DFT results

compound & space group & method & cell volume per atom [Å3/atom] & experimental value \\
\hline
Rb3La2AuS4 & P21/c & r2SCANh & 32 & - \\
WTe2 & Pmn21 & r2SCAN+rVV10 & 26 & - \\
La$_{4}$O$_{7}$ & Iba2 & r2SCAN & 17 & - \\
Nb$_{2}$O$_{24}$Sr$_{7}$Ti$_{6}$ & R32 & HSE06 & 12 & - \\
AsCd$_{3}$Cl$_{3}$ & Pm & r2SCAN+rVV10 & 29 & AsCd3Cl3 (Pnma): volume = 26.93 Å³/atom (diffraction) \\
Cl$_{4}$MgSr & I4$_{1}$/a & r2SCAN & 26 & - \\
Hf2InB2 & P-6m2 & r2SCAN & 15 & - \\
CsNaNb$_{16}$O$_{32}$Sr$_{6}$ & Pm & r2SCAN & 14 & - \\
Ce$_{12}$CsO$_{24}$ & P2/m & r2SCAN+U & 15 & - \\
spinel magnesium scandium selenide & - & r2SCAN & 25 & - \\
silver bismuth sulfide & Pnma & r2SCAN & 25 & AgBiS2 (P-3m1): volume = 22.79 Å³/atom (diffraction) \\
Ga4SnO8 & C2/m & r2SCANh & 11 & - \\
CdS & P63/mmc & r2SCAN+rVV10 & 20 & CdS (F-43m): volume = 24.81 Å³/atom (diffraction) \\
BBaBe$_{12}$ & Fm-3c & r2SCAN & 10 & - \\
Ca$_{2}$Cu$_{3}$O$_{6}$Ta & C2/m & r2SCAN & 14 & - \\
AlBaMg & P4/nmm & r2SCAN & 33 & - \\
Ga$_{3}$Li$_{2}$Ni$_{2}$ & R3m & r2SCAN & 13 & - \\
Nb$_{4}$O$_{10}$Rb & P-1 & r2SCAN & 17 & - \\
Mg$_{12}$C$_{15}$H$_{16}$I$_{8}$Br$_{16}$ & P1 & r2SCAN & 20 & - \\
nickel pyrovanadate & C2/m & r2SCAN+rVV10 & 12 & Ni2V2O7 (P21/c): volume = 11.33 Å³/atom (diffraction) \\
B$_{2}$Ca$_{2}$ClN$_{4}$Y & P-3m1 & r2SCAN & 16 & - \\
NaO$_{4}$ScSi & Pnma & HSE06 & 12 & - \\
HfIr & Cmcm & r2SCAN & 18 & - \\
Ga$_{7}$IrO$_{28}$Ti$_{8}$ & P1 & HSE06 & 12 & - \\
GaW$_{3}$ & Pmma & r2SCAN & 15 & - \\
Au$_{2}$C$_{3}$V$_{4}$ & C2/m & r2SCAN & 12 & - \\
Ba$_{7}$CdO$_{28}$Sr$_{6}$ & P-1 & r2SCAN & 16 & - \\
diniobium nitride & P-3m1 & r2SCAN & 14 & - \\
Al$_{4}$Hg & R-3m & r2SCAN & 18 & - \\
MgBeSi2P4 & I-4 & LAK & 19 & - \\
Ti2VSi2 & P4/mbm & r2SCAN & 14 & - \\
NaSr3BiSe2 & C2 & r2SCAN & 32 & - \\